Simulation summary

CuBa2O2Cl2 in #139 | LDA | volume per atom 18.7 Å³ per atom
CoCu2Sr2O2S2 in #139 | PBEsol | net spin moment 0.21 μ_B/atom
C3H9In in P42/n, at 1.5 GPa | mTASK (remark: doubtful) | hole effective mass (harmonic mean over directions) 1.714 m_0
KPH in #1, +1.5% strain applied along the [100] axis | HSE06 | calculated band gap 2.83 eV
Rb4MoS4 in P-43m | HSE06@PBE | net spin moment 0.22 μ_B/atom
GdMnSi in P4/nmm, -1% biaxial strain in the (100) plane | r2SCAN+SOC | net spin moment 3.21 μ_B/atom; vs observed: unstrained GdMnSi (P4/nmm): saturation moment per atom 1.667 μB (magnetisation)
ordered Mg0.2Cd0.8Se0.4Te0.6 in #160 | MACE-MPA-0 (machine-learned potential) | volume per atom 33.7 Å³ per atom
VK2Cl5Br in #107, constrained to the Tl2VCl5Br lattice | PBEsol | density of states within about 0.2 eV of the Fermi energy 0.681 states/eV per atom | spin polarisation of the electronic states near the Fermi level 100 % | highest spin magnetic moment among all atomic sites 1.000 μB
NbSn2HfS8 in #12 | PBEsol | formation energy from the elements -0.81 eV atom⁻¹
PuNaCO5 in #194, (11-20) plane strained biaxially by +1.2% | PET-OMat-S (machine-learned potential) | volume per atom 13.9 Å³ per atom
strontium gallate (SrGa2O4) in #62 | SevenNet-0 (machine-learned potential) | lowest optical phonon frequency at Γ (imaginary shown as negative) 74.40 cm^-1
Ru2CaBGe2 in #123 | PBEsol+DMFT | calculated band gap 0.00 eV
V5Zr4 in #139, spin-restricted | HSE06 | calculated band gap 0.00 eV
Cu4Ti3 in #139, -0.8% strain applied along the [001] axis | r2SCAN | volume per atom 13.7 Å³ per atom; vs observed: unstrained Cu4Ti3 (I4/mmm): volume 13.86 Å³/atom (diffraction)
Ti3Ru in Pm-3n | PET-MAD-S 1.6 (machine-learned potential) | formation energy from the elements -0.32 eV atom⁻¹
Ti5Co4Ta in #123 | SevenNet-0 (machine-learned potential) (remark: doubtful: it relaxed to a cell whose proportions differ from the given one's by over 8%) | bulk elastic modulus 181 GPa
InRu2Y3 in #123, +2% strain applied along the [100] axis | PBEsol+DMFT | calculated band gap 0.00 eV
ordered PbSnSe0.5S1.5 in #65, +0.5% strain applied along the [001] axis | r2SCAN+rVV10+SOC | ΔE vs. the undeformed cell 0.135 meV per atom | σ_uniaxial (tensile > 0) 0.312 GPa
AgCs2SiBr5Cl in #107 | PET-OMAD-S (machine-learned potential) | lowest optical phonon frequency at Γ (imaginary shown as negative) 28.52 cm^-1
ferric iodide (FeI3) in #193, constrained to the RuI3 lattice | vdW-DF-C09 | spin polarisation of the electronic states near the Fermi level -22.46 % | highest spin magnetic moment among all atomic sites 3.224 μB
ZnHg5Se5Te in #143 | r2SCAN50 | calculated band gap 2.41 eV
molybdic oxide (MoO3) in #191 | SCAN+rVV10 | calculated band gap 0.00 eV; vs observed: MoO3 (Pnma): band gap 2.9 eV
PbBeMgGeAs4 in #5, constrained to the MgBeSnPbAs4 lattice | HSE06 | calculated minimum direct energy gap 0.595 eV
CdAl4Sb4O in R3m | SevenNet-0 (machine-learned potential) | formation energy from the elements -0.39 eV atom⁻¹
Cu4FeSi2S7 in C2 | PBE0-1/3 (remark: not the ground state) | highest spin magnetic moment among all atomic sites 3.588 μB
ordered InZrSe1.5S1.5 in #6, under biaxial strain of +3% in the (001) plane, other dimensions fixed | r2SCAN | density of states within about 0.2 eV of the Fermi energy 0.669 states/eV per atom | ΔE vs. the undeformed cell 8.072 meV per atom | half-trace of the in-plane stress tensor (compression negative) 1.059 GPa
ordered Cd2SnS1.5Te1.5 in #156 | PET-OMAD-S (machine-learned potential) | lowest optical phonon frequency at Γ (imaginary shown as negative) 30.67 cm^-1
In2Cu3Sb in #123 | r2SCAN | formation energy from the elements 0.23 eV atom⁻¹
Fe5Co3B8 in Cm | PBEsol | formation energy from the elements -0.45 eV atom⁻¹
AlB2-type niobium diboride, shear strain of +1.5% between the [11-20] and [0001] directions | HSE06 | calculated band gap 0.00 eV; vs observed: unstrained NbB2 (AlB2 type, P6/mmm): band gap 0 eV (a metal, no gap)
NiAg8 in #139 | PBEsol | bulk elastic modulus 127 GPa
Pt3VSe6Te2 in #156, -2% strain applied along the [11-20] axis | PBEsol+DMFT | largest long-lived d-shell local moment in the paramagnetic state 2.039 μB | maximum instantaneous local moment of a d shell 2.475 μB